- ScNiGe (Pnma): r²SCAN+rVV10 bulk elastic modulus 137 GPa
- PrRuAl4 (Pmma): r2SCAN bulk elastic modulus 97 GPa
- SrIn5 (P6/mmm): r2SCAN bulk elastic modulus 37 GPa
- Cd2ZnSe2S (Imm2): r2SCAN bulk elastic modulus 58 GPa
- La5SbTe4 (R-3m): r²SCAN+rVV10 bulk elastic modulus 60 GPa
- Ti4FeZn (P4/mmm): r2SCAN bulk elastic modulus 138 GPa
- Co2AlB2 (Cmmm): r2SCAN bulk elastic modulus 229 GPa
- α-niobium subcarbide (Pnma): r2SCAN bulk elastic modulus 238 GPa
- Y5Pt2O12 (C2/m): r2SCAN bulk elastic modulus 161 GPa
- scandium monotelluride (Fm-3m): r²SCAN+rVV10 bulk elastic modulus 70 GPa
- Ti2Co3Sn2 (P-4m2): r2SCAN bulk elastic modulus 151 GPa
- tetragonal Ruddlesden–Popper La4310: r2SCAN bulk elastic modulus 183 GPa [observed: La4Ni3O10 (monoclinic trilayer Ruddlesden-Popper, P21/c): bulk modulus 188 GPa (powder, 300 K, high-pressure synchrotron XRD)]
- MgZnGe2As4 (I-4): r²SCAN+rVV10 bulk elastic modulus 66 GPa
- Be4Te3Se (P-4m2): r2SCAN bulk elastic modulus 63 GPa
- orthorhombic YMO: r2SCAN bulk elastic modulus 172 GPa
- Ca3Bi4 (Cmcm): r2SCAN bulk elastic modulus 38 GPa